First-principles data

[r2SCAN meta-GGA] trigonal BiTeBr (P3m1, #156): E_f = -0.56 eV atom⁻¹; vs measured: formation enthalpy = -0.4394 eV/atom (298 K, from decomposition vapour pressure data)
[r2SCAN meta-GGA] ErPd2Si (Pnma): mass density = 9.87 g/cc, formation energy with respect to competing phases = -8 meV per atom, density of states at the Fermi energy = 0.33 per eV per atom
[r2SCAN meta-GGA] LuPt2Cu (Fm-3m): net magnetic moment μ = 0.00 μB per atom
[DD-RSH-CAM with spin-orbit coupling] tetragonal Cs2HgSnTe4 (I-42m, #121): calculated DD-RSH-CAM minimum direct gap minus fundamental gap = 0.70 eV
[r2SCAN meta-GGA] beta-tin Ge (I41/amd, #141): E_f = 0.36 eV atom⁻¹
[HSE06 hybrid DFT] WNCl3 (P42nm): calculated electronic band gap = 2.84 eV
[r²SCAN+rVV10] Y3SBr7 (P3m1): net magnetic moment μ = 0.00 μB per atom
[r²SCAN+D4] rhombohedral BiAu3S3 (R3c, #161): net magnetic moment μ = 0.00 μB per atom
[HSE06 hybrid DFT] triclinic Li7Fe6O13 (P1, #1): calculated smallest direct gap = 1.59 eV, mass density = 4.25 g/cc
[r²SCAN+rVV10] LuBi2U3Te3 (P63/mcm): E_f = -0.82 eV atom⁻¹
[r2SCAN meta-GGA] orthorhombic Hg12Te7 (Amm2, #38): net magnetic moment μ = 0.00 μB per atom
[r2SCAN meta-GGA] rhombohedral K2LiAlH6 (R-3m, #166): shear modulus = 24.4 GPa, Young's modulus of elasticity = 57 GPa
[r²SCAN+rVV10] hexagonal La2Ru2I (P-6m2, #187): average volume per atom = 28.7 Å³/atom
[HSEsol] cubic K2SnBr6 (Fm-3m): calculated electronic band gap = 2.27 eV
[r2SCAN meta-GGA] orthorhombic ZrTaN3 (Pnma, #62): average volume per atom = 10.6 Å³/atom
[HSE06 hybrid DFT] trigonal KBe(CO3)F (P3c1, #158): calculated smallest direct gap = 7.80 eV, mass density = 2.37 g/cc, formation energy with respect to competing phases = -2 meV per atom